1. MnSbS2Br (C2/m): GGA-PBEsol average volume per atom 22 Å^3/atom [experiment: volume = 23.38 Å³/atom (diffraction)]